Relaxed structures from a DFT study of Gd on As's site in As2Se3 (P21/c)

They can include metastable forms and reference structures, such as a clean host or a free molecule. Learned potentials proposed many of the starting structures, and made any amorphous part.

A periodic cell (As47GdSe72, charge +1, atomic moments summing to 0.7 μB), relaxed in r2SCAN+rVV10:
120
Lattice="0.1042 9.9959 12.0943 -0.1042 9.9959 -12.0943 -12.9675 9.9959 -0.0064" pbc="T T T"
Se -2.481 12.018 -10.659
Se -6.467 15.906 -10.252
As -11.376 18.047 -9.284
As -3.908 13.009 -8.943
Se -4.487 10.87 -7.968
Se -0.122 10.886 -8.015
Se -12.78 17.019 -7.544
Se -8.474 16.999 -7.517
Se -2.354 13.768 -7.252
Se -6.558 13.78 -7.191
As -1.619 11.719 -6.274
As -5.936 11.684 -6.213
As -10.376 21.776 -6.196
As -2.664 8.166 -6.02
As -11.417 18.274 -5.96
As -7.061 18.222 -5.925
Se -2.078 6.161 -4.867
Se -6.436 16.178 -4.852
Se -2.072 16.118 -4.849
Se -10.835 16.251 -4.849
Se -0.334 12.768 -4.601
Se -8.883 13.002 -4.583
Se -8.987 22.959 -4.558
Se -4.476 12.878 -4.528
Se -4.23 9.12 -4.326
Se -8.585 19.099 -4.225
Se -4.244 19.051 -4.195
Se -12.938 19.121 -4.139
As -4.804 7.014 -3.181
As -0.54 6.979 -3.184
Gd -2.215 11.165 -3.204
As -4.851 16.948 -3.191
As -0.508 16.934 -3.191
As -9.197 17.005 -3.208
As -10.299 11.994 -2.868
As -6.059 11.961 -2.852
As -6.021 21.977 -2.85
As -10.366 21.948 -2.818
Se -2.276 4.105 -1.864
Se -10.884 14.109 -1.875
Se -6.558 14.089 -1.863
Se -2.135 13.746 -1.824
Se -10.954 24.068 -1.838
Se -6.234 7.994 -1.474
Se -1.981 8.068 -1.511
Se -1.925 17.949 -1.482
Se -10.563 18.04 -1.474
Se -6.256 17.96 -1.469
Se -0.099 1.221 -1.202
Se -4.478 11.121 -1.176
Se -8.714 11.204 -1.202
Se -8.758 21.203 -1.164
Se -4.443 21.194 -1.189
Se -0.342 11.304 -1.047
As -12.42 13.269 -0.168
As -3.791 3.252 -0.146
As -3.733 13.211 -0.133
As -8.089 13.253 -0.13
As -12.395 23.268 -0.05
As -8.11 23.261 -0.126
As -4.837 6.768 0.146
As -0.516 6.88 0.128
As -4.856 16.724 0.12
As -0.514 16.731 0.102
As -9.187 16.779 0.117
As -9.164 26.75 0.121
Se -12.845 28.791 1.137
Se -8.515 8.811 1.175
Se -4.213 8.818 1.217
Se -8.512 18.811 1.186
Se -4.202 18.78 1.154
Se -12.856 18.927 1.177
Se -11.005 12.044 1.414
Se -6.711 12.021 1.479
Se -2.408 12.019 1.526
Se -10.956 22.027 1.509
Se -6.707 22.019 1.466
Se -1.996 5.965 1.828
Se -6.373 15.884 1.844
Se -2.019 15.88 1.823
Se -10.762 15.958 1.798
Se -10.676 25.913 1.848
As -6.95 18 2.847
As -2.609 18.004 2.794
As -11.286 18.069 2.843
As -6.959 8.021 2.856
As -2.629 8.046 2.88
As -12.403 13.041 3.153
As -8.13 13.035 3.208
As -3.845 13.02 3.23
As -12.39 23.026 3.215
As -8.056 23.033 3.229
Se -8.718 10.917 4.2
Se -4.417 10.9 4.222
Se -0.027 10.914 4.213
Se -8.654 20.912 4.213
Se -3.999 16.968 4.533
Se -4.016 6.978 4.58
Se -12.681 17.029 4.556
Se -8.366 16.993 4.573
Se -10.833 13.832 4.812
Se -6.57 13.805 4.895
Se -2.235 13.79 4.87
Se -10.833 23.809 4.891
As -5.929 11.748 5.939
As -1.568 11.744 5.913
As -10.18 21.754 5.925
As -2.615 8.179 6.201
As -11.289 18.24 6.176
As -6.983 18.244 6.152
Se -10.635 16.177 7.212
Se -6.231 16.223 7.218
Se -4.509 12.978 7.517
Se -0.17 12.978 7.507
Se -12.81 19.059 7.896
Se -8.472 19.075 7.886
As -9.068 16.956 8.884
As -1.583 11.984 9.231
Se -6.496 14.101 10.237
Se -10.455 17.981 10.612

A periodic cell (As23GdSe36, charge +2), relaxed in r2SCAN+rVV10 with forces of up to 0.13 eV/Å left:
60
Lattice="0 9.9959 0 0.1042 0 12.0943 12.9675 0 0.0064" pbc="T T T"
As 8.05 6.813 0.136
As 3.704 6.867 0.095
As 12.417 6.926 0.129
Se 8.708 8.828 1.23
Se 4.36 8.885 1.195
Se 12.935 8.925 1.276
Se 6.348 2.135 1.473
Se 2.146 1.835 1.618
Se 10.636 1.967 1.585
Se 2.108 5.995 1.742
Se 6.498 5.946 1.813
Se 10.924 5.917 1.767
As 5.914 8.048 2.845
As 10.289 7.987 2.847
As 1.618 8.09 2.834
As 0.571 2.935 3.158
As 9.174 3.003 3.257
As 5.039 3.148 3.286
Se 12.97 0.815 4.181
Se 8.578 0.856 4.204
Se 4.429 1.02 4.259
Se 8.918 6.876 4.546
Se 0.249 7.016 4.553
Se 4.516 7.006 4.565
Se 2.139 3.828 4.763
Se 10.781 3.728 4.923
Se 6.633 3.861 4.968
As 7.149 1.725 5.942
As 11.461 1.652 5.876
As 2.792 1.829 5.91
As 10.38 8.044 6.083
As 1.614 8.295 6.11
As 5.918 8.254 6.135
Se 2.17 6.285 7.238
Se 10.964 6.083 7.311
Se 6.619 6.261 7.277
Se 4.178 3.055 7.521
Se 12.807 2.629 7.555
Se 8.691 2.878 7.626
Se 8.79 9.099 7.719
Se 4.413 9.154 7.831
Se 0.091 9.107 7.97
Gd 10.854 0.994 8.843
As 12.503 6.965 8.943
As 3.797 7.075 8.881
As 8.177 7.054 8.937
As 7.088 2.037 9.298
As 2.78 2.102 9.287
Se 2.152 4.337 10.032
Se 11.254 3.615 10.284
Se 6.668 4.194 10.264
Se 2.441 8.145 10.605
Se 6.773 8.077 10.627
Se 11.064 8.162 10.57
Se 8.719 1.192 10.942
Se 4.421 1.372 10.92
As 0.39 3.897 11.606
Se 0.773 1.567 11.9
As 9.537 3.231 12.033
As 5.091 3.408 11.977

A periodic cell (As23GdSe36, charge +1, atomic moments summing to 0.7 μB), relaxed in r2SCAN+rVV10 with forces of up to 0.17 eV/Å left:
60
Lattice="0 9.9959 0 0.1042 0 12.0943 12.9675 0 0.0064" pbc="T T T"
As 12.377 6.967 0.123
As 3.685 6.79 0.157
As 8.034 6.769 0.174
Se 4.365 8.835 1.204
Se 8.634 8.83 1.236
Se 12.88 9.039 1.229
Se 6.263 2.049 1.495
Se 10.606 1.988 1.493
Se 1.993 2.093 1.503
Se 2.024 6.042 1.787
Se 10.918 6.009 1.815
Se 6.497 5.916 1.866
As 1.58 8.176 2.825
As 5.91 8.03 2.88
As 10.244 8.08 2.867
As 9.167 2.971 3.212
As 0.581 3.073 3.193
As 4.898 3.061 3.264
Se 8.543 0.849 4.194
Se 0.046 0.922 4.164
Se 4.312 0.95 4.262
Se 0.204 7.083 4.537
Se 4.506 7.007 4.611
Se 8.896 6.976 4.587
Se 2.174 3.88 4.831
Se 10.699 3.737 4.91
Se 6.534 3.813 4.91
As 7.116 1.729 5.948
As 11.446 1.677 5.889
As 2.755 1.852 5.938
As 10.357 8.145 6.138
As 1.59 8.265 6.164
As 5.912 8.252 6.179
Se 10.922 6.115 7.274
Se 2.121 6.218 7.27
Se 6.698 6.246 7.254
Se 4.182 3.074 7.522
Se 12.752 2.733 7.553
Se 8.612 2.915 7.611
Se 8.815 9.149 7.822
Se 4.401 9.079 7.891
Se 13.017 9.078 7.967
As 3.783 6.966 8.886
As 12.439 6.941 8.953
As 8.221 7.037 8.952
Gd 10.883 1.171 9.132
As 2.801 2.017 9.243
As 7.015 2.018 9.258
Se 10.879 3.846 10.236
Se 2.089 4.07 10.277
Se 6.527 4.137 10.272
Se 2.465 8.037 10.619
Se 6.75 7.991 10.639
Se 10.965 8.094 10.572
Se 0.323 0.975 10.78
Se 4.378 1.238 10.915
Se 8.544 1.165 10.98
As 0.535 3.083 11.902
As 4.981 3.289 11.992
As 9.366 3.268 11.965

A periodic cell (As23GdSe36, charge +2), relaxed in HSE06:
60
Lattice="0 9.9959 0 0.1042 0 12.0943 12.9675 0 0.0064" pbc="T T T"
As 0.836 3.607 0.038
As 3.786 6.86 0.113
As 12.457 6.958 0.087
As 8.1 6.753 0.162
Se 0.034 9.01 1.13
Se 8.727 8.786 1.22
Se 4.467 8.864 1.197
Se 6.29 2.075 1.53
Se 2.075 2.166 1.486
Se 10.482 2.031 1.591
Se 6.547 5.923 1.827
Se 11.011 6.006 1.769
Se 2.184 6.095 1.774
As 10.335 8.041 2.835
As 1.625 8.213 2.768
As 5.983 8.014 2.86
As 0.624 3.091 3.228
As 9.045 3.039 3.276
As 4.926 3.096 3.291
Se 0.058 0.924 4.079
Se 8.488 0.891 4.18
Se 4.302 0.99 4.257
Se 9.004 6.895 4.518
Se 0.299 7.128 4.504
Se 4.557 7.019 4.559
Se 10.7 3.717 4.883
Se 2.169 3.862 4.883
Se 6.483 3.778 5.001
As 11.443 1.653 5.769
As 7.062 1.66 5.94
As 2.73 1.805 5.933
As 10.419 8.032 6.099
As 5.968 8.203 6.141
As 1.648 8.309 6.136
Se 2.201 6.287 7.235
Se 11.041 6.055 7.255
Se 6.663 6.205 7.254
Se 12.701 2.597 7.51
Se 8.6 2.759 7.599
Se 4.145 2.958 7.563
Se 8.81 9 7.722
Se 4.482 9.083 7.836
Se 0.108 9.071 7.955
Gd 10.806 0.96 8.804
As 12.547 6.936 8.909
As 3.843 7.02 8.863
As 8.22 6.955 8.919
As 7.027 1.907 9.274
As 2.812 2.02 9.337
Se 6.607 4.05 10.236
Se 2.328 4.179 10.275
Se 10.994 3.533 10.384
Se 11.08 8.054 10.524
Se 6.831 7.942 10.62
Se 2.532 8.077 10.597
Se 8.591 1.038 10.939
Se 4.408 1.258 10.968
Se 12.491 1.877 11.102
As 9.222 3.089 12.049
As 5.072 3.309 11.987

A periodic cell (As23GdSe36, charge +1, net moment 1 μB), relaxed in HSE06:
60
Lattice="0 9.9959 0 0.1042 0 12.0943 12.9675 0 0.0064" pbc="T T T"
As 3.766 6.81 0.119
As 8.117 6.764 0.143
As 12.467 6.916 0.103
Se 0.091 8.963 1.144
Se 4.44 8.829 1.184
Se 8.739 8.802 1.199
Se 2.035 2.15 1.459
Se 6.267 2.084 1.48
Se 10.576 2.066 1.505
Se 6.57 5.93 1.811
Se 2.168 6.033 1.775
Se 10.996 6.001 1.785
As 5.986 8.017 2.837
As 1.655 8.142 2.796
As 10.345 8.06 2.82
As 9.129 3.036 3.193
As 0.635 3.106 3.183
As 4.912 3.078 3.253
Se 0.057 0.95 4.061
Se 8.54 0.906 4.133
Se 4.319 0.97 4.227
Se 9.007 6.953 4.522
Se 0.293 7.089 4.52
Se 4.596 7.007 4.557
Se 2.202 3.853 4.844
Se 10.709 3.733 4.861
Se 6.491 3.785 4.941
As 11.47 1.679 5.769
As 7.105 1.686 5.889
As 2.74 1.797 5.895
As 10.43 8.089 6.105
As 5.991 8.206 6.143
As 1.642 8.28 6.144
Se 6.724 6.215 7.24
Se 2.222 6.256 7.23
Se 11.005 6.088 7.25
Se 12.75 2.662 7.475
Se 4.133 2.938 7.542
Se 8.59 2.817 7.571
Se 8.85 9.052 7.749
Se 4.489 9.053 7.839
Se 0.119 9.05 7.944
Gd 10.86 1.1 8.882
As 12.528 6.925 8.912
As 3.853 6.981 8.862
As 8.265 6.99 8.915
As 7.035 1.942 9.25
As 2.762 1.964 9.28
Se 10.963 3.669 10.245
Se 2.181 4.081 10.228
Se 6.557 4.067 10.223
Se 11.105 8.049 10.547
Se 2.53 8.032 10.591
Se 6.847 7.961 10.608
Se 8.6 1.114 10.927
Se 4.372 1.239 10.926
Se 12.726 1.375 11.044
As 9.35 3.192 11.929
As 0.699 3.342 11.986
As 5.014 3.29 11.95

A periodic cell (As23GdSe36), relaxed in HSE06:
60
Lattice="0 9.9959 0 0.1042 0 12.0943 12.9675 0 0.0064" pbc="T T T"
As 3.762 6.764 0.169
As 8.133 6.776 0.172
As 12.442 6.834 0.16
Se 4.411 8.806 1.204
Se 8.765 8.823 1.206
Se 0.126 8.874 1.196
Se 10.583 2.049 1.479
Se 1.947 2.133 1.457
Se 6.226 2.066 1.48
Se 2.189 5.966 1.836
Se 6.59 5.961 1.852
Se 10.944 5.989 1.859
As 1.646 8.065 2.867
As 5.99 8.054 2.855
As 10.354 8.087 2.853
As 9.153 3.019 3.171
As 0.599 3.101 3.179
As 4.875 3.061 3.251
Se 12.986 0.968 4.118
Se 8.542 0.919 4.168
Se 4.316 0.964 4.258
Se 0.262 7.041 4.588
Se 4.638 7.043 4.603
Se 8.988 7.057 4.58
Se 2.2 3.855 4.823
Se 6.477 3.82 4.903
Se 10.68 3.757 4.866
As 11.46 1.729 5.833
As 2.74 1.826 5.916
As 7.101 1.754 5.905
As 1.623 8.249 6.195
As 10.441 8.185 6.154
As 6 8.262 6.201
Se 10.96 6.146 7.259
Se 2.244 6.218 7.258
Se 6.796 6.274 7.256
Se 12.763 2.796 7.471
Se 4.123 2.985 7.548
Se 8.546 2.918 7.578
Se 8.919 9.155 7.842
Se 4.474 9.044 7.9
Se 0.12 9.033 7.976
As 3.861 6.946 8.892
As 12.497 6.907 8.946
As 8.324 7.058 8.945
Gd 10.957 1.346 9.083
As 2.714 1.967 9.257
As 7.023 2.006 9.259
Se 10.823 3.949 10.224
Se 2.098 4.045 10.246
Se 6.505 4.099 10.274
Se 2.523 7.968 10.629
Se 6.864 7.98 10.64
Se 11.113 8 10.619
Se 13.059 1.046 10.885
Se 4.329 1.226 10.907
Se 8.592 1.199 10.944
As 0.513 3.121 11.866
As 9.351 3.289 11.938
As 4.948 3.261 11.965

A periodic cell (As23GdSe36, charge -2), relaxed in HSE06:
60
Lattice="0 9.9959 0 0.1042 0 12.0943 12.9675 0 0.0064" pbc="T T T"
As 12.314 6.795 0.14
As 3.75 6.729 0.191
As 7.93 6.663 0.177
Se 8.591 8.737 1.182
Se 0.059 8.813 1.187
Se 4.336 8.759 1.274
Se 1.985 2.003 1.403
Se 10.656 2.031 1.444
Se 6.389 2.009 1.45
Se 2.147 5.911 1.834
Se 10.844 5.955 1.869
Se 6.428 5.838 1.978
As 10.193 8.059 2.835
As 1.583 8.002 2.859
As 5.895 7.962 2.939
As 0.716 3.037 3.136
As 9.228 3.051 3.121
As 5.066 2.999 3.234
Se 0.052 0.951 4.108
Se 8.729 0.951 4.205
Se 4.571 0.897 4.372
Se 0.226 6.993 4.601
Se 8.868 7.148 4.63
Se 4.533 7.049 4.713
Se 2.35 3.766 4.758
Se 6.638 3.831 4.839
Se 10.781 3.852 4.766
As 11.518 1.835 5.789
As 2.887 1.754 5.9
As 7.287 1.761 5.945
As 10.367 8.379 6.14
As 1.588 8.199 6.208
As 5.947 8.301 6.256
Se 10.801 6.257 7.234
Se 2.213 6.176 7.283
Se 12.875 2.885 7.395
Se 6.624 6.221 7.352
Se 4.189 2.975 7.547
Se 8.649 3.125 7.543
Se 8.979 9.518 7.661
Se 4.398 9.04 7.948
Se 0.079 9.009 7.979
Gd 10.949 1.423 8.874
As 3.834 6.909 8.921
As 12.345 6.885 8.926
As 8.148 6.76 9.032
As 7.144 2.192 9.227
As 2.803 1.938 9.262
Se 10.964 3.984 10.234
Se 2.144 3.998 10.26
Se 6.61 4.243 10.336
Se 10.965 7.931 10.63
Se 6.715 7.84 10.672
Se 2.476 7.914 10.666
Se 13.039 0.982 10.79
Se 4.438 1.181 10.87
Se 8.692 1.265 10.864
As 0.528 3.02 11.832
As 9.456 3.321 11.916
As 5.068 3.194 11.991

A periodic cell (As23GdSe36, charge +2), relaxed in DD-RSH-CAM:
60
Lattice="0 9.9959 0 0.1042 0 12.0943 12.9675 0 0.0064" pbc="T T T"
As 0.841 3.611 0.039
As 3.786 6.863 0.113
As 12.459 6.958 0.089
As 8.1 6.755 0.163
Se 0.033 9.011 1.13
Se 8.726 8.786 1.222
Se 4.467 8.866 1.199
Se 6.289 2.074 1.53
Se 2.076 2.165 1.484
Se 10.48 2.031 1.59
Se 6.547 5.925 1.827
Se 11.013 6.008 1.77
Se 2.185 6.098 1.774
As 10.334 8.04 2.835
As 1.623 8.214 2.768
As 5.981 8.015 2.86
As 0.626 3.092 3.226
As 9.046 3.039 3.275
As 4.926 3.097 3.289
Se 0.056 0.927 4.078
Se 8.489 0.892 4.181
Se 4.301 0.992 4.256
Se 9.005 6.89 4.516
Se 0.3 7.126 4.504
Se 4.557 7.016 4.558
Se 10.701 3.72 4.88
Se 2.17 3.864 4.882
Se 6.482 3.779 4.999
As 11.448 1.661 5.771
As 7.06 1.661 5.938
As 2.729 1.806 5.931
As 10.417 8.026 6.099
As 5.968 8.199 6.142
As 1.65 8.305 6.136
Se 2.202 6.284 7.236
Se 11.042 6.05 7.256
Se 6.659 6.2 7.255
Se 12.71 2.604 7.507
Se 8.595 2.761 7.599
Se 4.144 2.959 7.561
Se 8.805 8.992 7.718
Se 4.482 9.081 7.835
Se 0.113 9.065 7.954
Gd 10.805 0.954 8.804
As 12.549 6.932 8.907
As 3.842 7.02 8.864
As 8.216 6.951 8.919
As 7.024 1.91 9.274
As 2.813 2.021 9.336
Se 6.604 4.051 10.236
Se 2.333 4.179 10.276
Se 10.995 3.532 10.39
Se 11.082 8.05 10.523
Se 6.832 7.944 10.62
Se 2.533 8.08 10.597
Se 8.584 1.039 10.942
Se 4.408 1.258 10.967
Se 12.492 1.885 11.108
As 5.072 3.308 11.988
As 9.219 3.09 12.05

A periodic cell (As23GdSe36, charge +1, net moment 1 μB), relaxed in DD-RSH-CAM:
60
Lattice="0 9.9959 0 0.1042 0 12.0943 12.9675 0 0.0064" pbc="T T T"
As 3.766 6.812 0.119
As 8.117 6.766 0.144
As 12.469 6.917 0.105
Se 0.09 8.964 1.146
Se 4.439 8.83 1.185
Se 8.738 8.803 1.2
Se 2.035 2.15 1.459
Se 6.266 2.083 1.48
Se 10.575 2.067 1.503
Se 6.57 5.931 1.811
Se 2.168 6.035 1.774
Se 10.997 6.003 1.785
As 5.984 8.018 2.838
As 1.655 8.143 2.796
As 10.343 8.06 2.821
As 9.13 3.036 3.192
As 0.638 3.108 3.182
As 4.912 3.08 3.252
Se 8.541 0.908 4.134
Se 0.057 0.953 4.06
Se 4.317 0.972 4.225
Se 9.007 6.949 4.521
Se 0.295 7.086 4.52
Se 4.596 7.004 4.556
Se 2.203 3.855 4.843
Se 10.709 3.736 4.859
Se 6.49 3.786 4.939
As 11.475 1.687 5.77
As 7.104 1.688 5.888
As 2.74 1.799 5.894
As 10.429 8.082 6.105
As 5.99 8.201 6.143
As 1.644 8.276 6.144
Se 6.721 6.21 7.241
Se 2.223 6.253 7.232
Se 11.005 6.084 7.252
Se 12.757 2.671 7.472
Se 4.132 2.939 7.541
Se 8.586 2.819 7.571
Se 8.845 9.044 7.744
Se 4.49 9.051 7.839
Se 0.122 9.045 7.943
Gd 10.858 1.093 8.881
As 12.528 6.921 8.912
As 3.852 6.981 8.863
As 8.261 6.986 8.914
As 7.032 1.944 9.25
As 2.764 1.963 9.279
Se 10.963 3.676 10.247
Se 2.181 4.08 10.226
Se 6.554 4.068 10.223
Se 11.107 8.047 10.546
Se 2.531 8.034 10.591
Se 6.847 7.963 10.608
Se 8.594 1.117 10.93
Se 4.372 1.239 10.926
Se 12.735 1.373 11.049
As 9.349 3.195 11.929
As 0.701 3.342 11.985
As 5.014 3.289 11.95

A periodic cell (As23GdSe36), relaxed in DD-RSH-CAM:
60
Lattice="0 9.9959 0 0.1042 0 12.0943 12.9675 0 0.0064" pbc="T T T"
As 3.762 6.766 0.171
As 8.133 6.777 0.173
As 12.443 6.837 0.162
Se 4.41 8.807 1.205
Se 8.764 8.824 1.208
Se 0.126 8.877 1.197
Se 10.581 2.048 1.478
Se 1.948 2.132 1.457
Se 6.225 2.065 1.48
Se 2.189 5.968 1.836
Se 6.59 5.962 1.852
Se 10.945 5.99 1.859
As 1.645 8.066 2.868
As 5.989 8.054 2.856
As 10.353 8.087 2.853
As 9.153 3.02 3.17
As 0.602 3.103 3.178
As 4.875 3.062 3.25
Se 12.985 0.971 4.117
Se 8.543 0.921 4.169
Se 4.316 0.967 4.258
Se 0.265 7.039 4.589
Se 4.639 7.041 4.603
Se 8.989 7.054 4.579
Se 2.201 3.856 4.822
Se 6.476 3.821 4.901
Se 10.679 3.759 4.864
As 11.465 1.737 5.833
As 2.739 1.828 5.916
As 7.099 1.756 5.904
As 1.624 8.246 6.196
As 10.439 8.18 6.154
As 6 8.259 6.201
Se 10.96 6.143 7.261
Se 2.244 6.216 7.26
Se 6.795 6.271 7.256
Se 12.768 2.805 7.469
Se 4.122 2.987 7.547
Se 8.542 2.92 7.578
Se 8.915 9.15 7.838
Se 4.474 9.042 7.9
Se 0.121 9.028 7.975
As 3.86 6.945 8.894
As 12.497 6.904 8.946
As 8.321 7.055 8.945
Gd 10.955 1.333 9.076
As 2.715 1.966 9.256
As 7.02 2.008 9.259
Se 10.826 3.948 10.229
Se 2.098 4.044 10.244
Se 6.502 4.1 10.274
Se 2.525 7.969 10.629
Se 6.865 7.981 10.64
Se 11.114 8 10.618
Se 0.101 1.045 10.88
Se 4.329 1.226 10.906
Se 8.587 1.202 10.945
As 0.515 3.12 11.865
As 9.349 3.29 11.939
As 4.947 3.26 11.965

A periodic cell (As23GdSe36, charge -2), relaxed in DD-RSH-CAM:
60
Lattice="0 9.9959 0 0.1042 0 12.0943 12.9675 0 0.0064" pbc="T T T"
As 12.315 6.798 0.142
As 3.748 6.731 0.192
As 7.933 6.671 0.176
Se 8.593 8.743 1.185
Se 0.058 8.816 1.19
Se 4.333 8.761 1.275
Se 1.989 2 1.404
Se 10.653 2.03 1.445
Se 6.386 2.01 1.452
Se 2.146 5.913 1.835
Se 10.843 5.957 1.868
Se 6.428 5.841 1.973
As 10.193 8.059 2.836
As 1.58 8.004 2.86
As 5.891 7.962 2.939
As 0.723 3.037 3.135
As 9.226 3.052 3.122
As 5.064 3.006 3.233
Se 0.052 0.954 4.109
Se 8.731 0.953 4.21
Se 4.574 0.899 4.377
Se 0.227 6.989 4.602
Se 8.867 7.142 4.627
Se 4.533 7.044 4.713
Se 2.354 3.766 4.759
Se 6.639 3.834 4.833
Se 10.782 3.853 4.763
As 11.524 1.843 5.792
As 2.889 1.754 5.901
As 7.28 1.759 5.941
As 10.36 8.37 6.141
As 1.589 8.196 6.208
As 5.944 8.303 6.254
Se 10.802 6.25 7.236
Se 2.213 6.174 7.284
Se 6.625 6.222 7.349
Se 12.879 2.895 7.395
Se 4.19 2.978 7.547
Se 8.645 3.119 7.543
Se 8.962 9.498 7.66
Se 4.396 9.036 7.947
Se 0.079 9.006 7.978
Gd 10.95 1.412 8.87
As 3.831 6.905 8.924
As 12.345 6.882 8.926
As 8.149 6.765 9.027
As 7.14 2.191 9.228
As 2.804 1.939 9.261
Se 10.971 3.984 10.241
Se 2.148 3.999 10.26
Se 6.606 4.242 10.335
Se 10.968 7.934 10.63
Se 6.72 7.846 10.667
Se 2.476 7.916 10.666
Se 13.049 0.983 10.792
Se 4.437 1.18 10.869
Se 8.69 1.266 10.865
As 0.533 3.02 11.832
As 9.456 3.321 11.917
As 5.066 3.192 11.992
